With DFT (PBEsol), we obtain for Y2TlGaO6 [R3] an energy of formation of -2.4 eV per atom.

Calculations on Ag3Cu2In [P-6m2] with PET-OMat-S (machine-learned potential) yield a shear modulus (Hill average) of 27.38 GPa, a Young's modulus (Hill average) of 74.21 GPa, an elastic constant C11 of 114.0 GPa, an elastic constant C12 of 72.77 GPa, an elastic constant C13 of 64.49 GPa and an elastic constant C33 of 140.2 GPa.

Calculations on Mn3AlC [Pm-3m] with DFT (PBEsol) yield an energy of formation of -0.3 eV per atom.

Calculations on TiNi [P-6m2] (at 7.5 GPa) with PW91 yield a density of states within about 0.2 eV of the Fermi level of 1.261 states/eV per atom and a mean Fermi velocity of 2.416 10⁵ m/s.

Calculations on HfTi2N3 [C2/m] (C2/m order) with DFT (PBEsol) (remark: doubtful: it includes the strain energy of another functional's geometry) yield an energy relative to the Immm order of -1.273 meV/atom.

Calculations on K2YTe2F [Cmmm] with DFT (PBE) yield a calculated band gap of 0.9 eV.

Calculations on WRh [Pm-3m] with vdW-DF-C09 yield an energy of formation of 0.4 eV per atom.

Calculations on LaTaN2O [Fmmm] (+1% uniaxial strain along [010]) with HSE06@PBE yield a calculated band gap of 1.8 eV. Measurements on unstrained LaTaN2O (alloy, C2/m) find a band gap of 1.9 eV (optical measurement).